Experimentally, undoped ZnSe0.5Te0.5 (alloy, F-43m) has a band gap of 2.3 eV. Within HSE06, Sb substituting for Se in Zn2SeTe in R3m (1 in 7) is found to have a calculated max. energy gap near EF of 1.745 eV and a calculated energy separation between the highest filled and lowest empty states of 0.000 eV.
Measurements on B2 Mg1 O6 Sr2 (C2/m) find an optical gap of 7.21 eV (single crystal, UV cut-off edge in transmission). Within HSE06@PBE, B2 Mg1 O6 Sr2 in C2/m is found to have a calculated max. energy gap near EF of 6.379 eV and a calculated energy separation between the highest filled and lowest empty states of 6.379 eV.
Within LDA, Ge3 N8 Si3 in C2 is found to have a calculated max. energy gap near EF of 3.025 eV and a calculated energy separation between the highest filled and lowest empty states of 3.025 eV.
In the lab, undoped AlN (zinc blende, F-43m) shows a band gap of 5.34 eV (indirect). The point defect C(N) in zinc-blende AlN (site fraction 1/27) was studied in GGA-PBE, where its calculated max. energy gap near EF equals 2.516 eV and its calculated energy separation between the highest filled and lowest empty states equals 0.000 eV.